First-principles data

Within PBE, sodium gallate (P4/mmm) is found to have a volume per atom of 10.3 Å^3/atom. Measurements on NaGaO2 (Pna21) find a volume of 13.12 Å³/atom (diffraction).

HfOs (Pm3̄m) was studied in SCAN, where its volume per atom equals 16.6 Å^3/atom. Measurements on it find a volume of 16.99 Å³/atom (diffraction).

LaB₅P (P4mm) was studied in MACE-MPA-0 (machine-learned potential), where its volume per atom equals 11.9 Å^3/atom.

Within PBE, CdZnO₂ (P3m1) ((0001) biaxial strain, ε = -0.75%) is found to have a volume per atom of 14.4 Å^3/atom.